First-principles data

With r²SCAN, we obtain for Nb7Ni6 (R-3m) (-1% uniaxial strain along [1-100]) a lattice parameter c of 26.86 Å, a calculated density of 8.996 g/cm^3, a mean nearest-neighbour (NN) spacing of 2.550 Å, a shortest Nb nearest-neighbour distance of 2.545 Å, a first-shell Nb bond distance (max.) of 3.147 Å and an average lateral strain of 0.303 %. With PBEsol, we obtain for rhombohedral gold tungsten selenide Au2WSe (R-3m) (remark: doubtful) a lattice parameter c of 18.95 Å. Calculations on hexagonal Cu-Ag compound Cu7Ag (P-6m2) ((10-10) in-plane biaxial strain of +1.5%) with r²SCAN yield a lattice parameter c of 4.268 Å, a calculated density of 9.229 g/cm^3, a mean nearest-neighbour (NN) spacing of 2.538 Å, a shortest Cu nearest-neighbour distance of 2.492 Å, a first-shell Cu bond distance (max.) of 2.746 Å and a lattice strain Δd/d0 of the (10-10) planes of -1.754 %. With PBEsol, we obtain for tetragonal Co-Ni-Cu compound CoNi5Cu4 (P4/mmm) (under uniaxial strain of -2.4% in the [100] direction) a lattice parameter c of 17.86 Å, a calculated density of 9.490 g/cm^3, a mean nearest-neighbour (NN) spacing of 2.410 Å, a shortest Ni nearest-neighbour distance of 2.410 Å, a first-shell Ni bond distance (max.) of 2.514 Å and an average lateral strain of 0.752 %. Calculations on tetragonal lithium indium bismuth selenide LiIn2BiSe2 (I-4m2) with r²SCAN (remark: doubtful: two programs disagree under PBEsol) yield a lattice parameter c of 18.17 Å. Calculations on Cs2Lu2Bi2S (I4/mmm) (+1.6% uniaxial strain along [100]) with r²SCAN yield a lattice parameter c of 19.79 Å, a calculated density of 6.585 g/cm^3, a mean nearest-neighbour (NN) spacing of 3.071 Å, a shortest S nearest-neighbour distance of 2.581 Å, a first-shell S bond distance (max.) of 2.631 Å and an average lateral strain of -0.284 %. With r²SCAN, we obtain for Ta3Pd2 (I4/mmm) (+3% biaxial strain in the (100) plane) a lattice parameter c of 15.95 Å, a calculated density of 14.84 g/cm^3, a mean nearest-neighbour (NN) spacing of 2.748 Å, a shortest Pd nearest-neighbour distance of 2.715 Å, a first-shell Pd bond distance (max.) of 3.387 Å and a lattice strain Δd/d0 of the (100) planes of -4.831 %. With PBEsol, we obtain for tetragonal CuAsSe4 (I-4) (remark: doubtful) a lattice parameter c of 6.197 Å. With r²SCAN, we obtain for trigonal barium magnesium copper phosphide BaMgCu2P2 (P-3m1) ((10-10) in-plane biaxial strain of -3%) a lattice parameter c of 7.593 Å, a calculated density of 5.392 g/cm^3, a mean nearest-neighbour (NN) spacing of 2.540 Å, a shortest Cu nearest-neighbour distance of 2.349 Å, a first-shell Cu bond distance (max.) of 2.397 Å and a lattice strain Δd/d0 of the (10-10) planes of 2.430 %. With r2SCAN+D3(BJ), we obtain for C3H6N8O6 (P-1) (at 1 GPa) (remark: doubtful: two programs disagree under rVV10) a lattice parameter c of 10.25 Å. In the lab, C3H6N8O6 (P-1) shows a = 6.401, b = 7.644, c = 10.107 Å (single crystal, 298 K, single-crystal X-ray diffraction, on the paper's own axes). Calculations on tetragonal Ba-Sr-Ca compound BaSr2Ca3 (P4/mmm) ((100) in-plane biaxial strain of +2%) with r²SCAN yield a lattice parameter c of 13.84 Å, a calculated density of 2.334 g/cm^3, a mean nearest-neighbour (NN) spacing of 4.031 Å, a shortest Sr nearest-neighbour distance of 4.004 Å, a first-shell Sr bond distance (max.) of 4.852 Å and a lattice strain Δd/d0 of the (100) planes of -3.563 %. With r2SCAN+D3(BJ), we obtain for rhombohedral niobium sulfide NbS2 (R-3m) (under uniaxial strain of -1% in the [11-20] direction) a lattice parameter c of 18.16 Å, a calculated density of 4.412 g/cm^3, a mean nearest-neighbour (NN) spacing of 2.469 Å, a shortest S nearest-neighbour distance of 2.469 Å, a first-shell S bond distance (max.) of 2.474 Å and an average lateral strain of 0.212 %. When unstrained NbS2 (rhombohedral, R3m) is measured, the density is 4.4 g/cm³ (298 K). With r²SCAN, we obtain for tetragonal tantalum titanium niobium germanide TaTiNb4Ge4 (P4/m) ((110) in-plane biaxial strain of +2.25%) a lattice parameter c of 3.644 Å, a calculated density of 8.708 g/cm^3, a mean nearest-neighbour (NN) spacing of 2.606 Å, a shortest Ti nearest-neighbour distance of 2.597 Å, a first-shell Ti bond distance (max.) of 2.664 Å and a lattice strain Δd/d0 of the (110) planes of -1.557 %. Calculations on tetragonal Er-Ti-Ga compound ErTi2Ga4 (I4/mmm) ((001) in-plane biaxial strain of +1.5%) with PBEsol (remark: doubtful: the cell may not be fully relaxed) yield a lattice parameter c of 5.277 Å, a shortest Er nearest-neighbour distance of 2.897 Å, a first-shell Er bond distance (max.) of 2.897 Å and a lattice strain Δd/d0 of the (001) planes of -1.663 %. As measured, unstrained ErTi2Ga4 (I4/mmm) has a = 6.706, c = 5.47 Å (diffraction). With r²SCAN, we obtain for Pd2Co3Pt2Ni (I-4m2) (+0.75% biaxial strain in the (100) plane) a lattice parameter c of 14.69 Å, a calculated density of 13.17 g/cm^3, a mean nearest-neighbour (NN) spacing of 2.618 Å, a shortest Ni nearest-neighbour distance of 2.618 Å, a first-shell Ni bond distance (max.) of 2.683 Å and a lattice strain Δd/d0 of the (100) planes of -1.541 %. With r²SCAN, we obtain for tetragonal Ta-Pd compound TaPd (P4/nmm) (under uniaxial strain of +2% in the [100] direction) a lattice parameter c of 6.047 Å, a calculated density of 14.46 g/cm^3, a mean nearest-neighbour (NN) spacing of 2.703 Å, a shortest Ta nearest-neighbour distance of 2.703 Å, a first-shell Ta bond distance (max.) of 3.357 Å and an average lateral strain of -0.828 %.